Calculated properties

compound  space group  case  method  remark  result  measured
FeIr$_3$  P4/mmm  +2.25% biaxial strain in the (001) plane, other dimensions held  PBEsol+DMFT  -  largest long-lived d-shell local moment in the paramagnetic state 1.170 μ_B; max. d-shell μ$_{inst}$ 2.179 μ_B; m*/m$_{band}$ 1.609  -
Sr$_2$CuZnO$_4$  P4/mmm  -  PBEsol  -  near-Fermi-level density of states (DOS, window half-width ≈ 0.2 eV) 0.084 states/eV per atom  -
TaPd$_5$  Cmmm  +2.4% biaxial strain in the (010) plane, other dimensions held  optB88-vdW  -  computed energy gap 0.00 eV  -
Au2InSn  I-4m2  -  PBEsol  -  formation energy from the elements -0.04 eV/atom  -
Mo$_6$RhAg  Pm$\bar{3}$  -  HSE06  -  formation energy from the elements 0.28 eV/atom  -
KInO$_2$  P6$_3$/mmc  -  LDA  -  mean atomic volume 13.8 Å³/atom  -
Zr2NbTe2  I4/mmm  -  rVV10  -  bulk modulus K 53 GPa  -
CsRbAl2S4  C2  -2% uniaxial strain along [010]  r2SCAN  without LO-TO splitting  highest-frequency Γ mode without LO–TO splitting 528 cm-1  -
TaAlC$_2$  P4/mmm  -  PBEsol  -  θ$_D$^el 662.3 K  -
Pt2S3Te  P3m1  -  rVV10  -  computed energy gap 0.00 eV  -
SiF$_4$  I$\bar{4}$3m  at 8 GPa  PET-OMat-S+D3(BJ) (machine-learned potential)  -  mean atomic volume 11.7 Å³/atom  SiF4 (I-43m) at ambient pressure: volume 15.83 Å³/atom (diffraction)
InAlB2Sb4  Pmm2  -  PBEsol  -  polycrystalline P-wave velocity 4.517 km/s; transverse acoustic velocity v$_T$ in polycrystalline form 2.512 km/s; θ$_D$^el 287.8 K  -